First-principles data

Compound & Space group & Theory & Remark & Formation enthalpy [eV atom⁻¹] & lab value \\
\hline
bismuth selenoiodide & P2_1/m & DFT-LDA & - & -0.6 & BiSeI (Pnma): formation enthalpy -102.4 kJ/mol (powder, 298 K, EMF with an ionic-liquid electrolyte) \\
NbGaBa2O6 & Fm-3m & RPA@r²SCAN & - & -2.9 & - \\
Sn3W2S6Se4 & P3m1 & TM & doubtful: it includes the strain energy of another functional's geometry & -0.4 & - \\
VCr3MgSe8 & R3m & DFT (PBEsol) & - & -0.6 & - \\
cadmium titanate & I4/mcm & optPBE-vdW & - & -2.4 & CdTiO3 (hexagonal, R-3): formation enthalpy -2.4597 eV/atom (298 K) \\
MoPd2 & Cmcm & revTPSS & doubtful: it includes the strain energy of another functional's geometry & -0.1 & - \\
In3AuCa & I4mm & hybrid DFT (HSE06) & - & -0.4 & - \\
KH3NBr & P21 & DFT (PBEsol) & - & -0.9 & - \\
Sc2Ni6B & Fm-3m & hybrid DFT (HSE06) & - & -0.5 & - \\
Fe5CoNi & R3m & PET-OMat-S (machine-learned potential) & - & 0.1 & - \\
Pt3Mo & Pmmn & MACE-MPA-0 (machine-learned potential) & - & -0.3 & - \\
Al7Co & Fm-3m & SevenNet-0 (machine-learned potential) & - & -0.1 & - \\
Sn3Ge5 & P-43m & DFT (PBEsol) & - & 0.0 & - \\
MoPd & R-3m & hybrid DFT (HSE06) & doubtful: it includes the strain energy of another functional's geometry & 0.2 & - \\
Ti2SiN & R-3m & RPA@r²SCAN & - & -1.1 & - \\
Bi2AgCa & P4/nmm & PET-MAD-S 1.6 (machine-learned potential) & - & -0.5 & - \\
Ca2GeSe4 & P21/m & MS1 & doubtful: it includes the strain energy of another functional's geometry & -1.3 & - \\
PbPdI6 & R-3m & MACE-MPA-0 (machine-learned potential) & doubtful: it includes the strain energy of another functional's geometry & -0.5 & - \\
Cu3Ca2As & R-3m & DFT (r2SCAN) & - & -0.3 & - \\
Sn4Au & I4_1/a & DFT (PBEsol) & - & -0.1 & Sn4Au (Aea2): formation enthalpy -39.5 kJ/mol, or -0.08188 eV/atom (solution calorimetry) \\
Pd8Pt4TiZr3 & I4/mmm & DFT (PBEsol) & - & -0.9 & - \\
Cu2Ag2Co & I4/mmm & DFT (PBEsol) & - & 0.2 & - \\
CrAu3 & I4/mmm & DFT (PBEsol) & - & 0.0 & - \\
Fe2Au6Ni & C2/m & MACE-MPA-0 (machine-learned potential) & - & 0.1 & - \\
Hg4SSe2Te & I-42m & PET-MAD-S 1.6 (machine-learned potential) & - & -0.2 & - \\
Mo2Ta3V2C7 & R3m & DFT (r2SCAN) & - & -0.4 & - \\
CuAg2S2 & P2_1/c & vdW-DF & - & -0.1 & - \\
Tl4S5Te & I4/m & SevenNet-l3i5 (machine-learned potential) & - & -0.2 & - \\
CdLi2SiSe4 & Pmn2_1 & MACE-MPA-0+D3(BJ) (machine-learned potential) & - & -0.8 & - \\
Ti4CN & I-4m2 & RPA@r²SCAN & - & -1.0 & - \\
PtHf4Se5Te5 & P3m1 & hybrid DFT (HSE06) & doubtful: it includes the strain energy of another functional's geometry & -1.1 & - \\
SnMg3SeTe3 & R3m & DFT (PBEsol) & - & -0.7 & - \\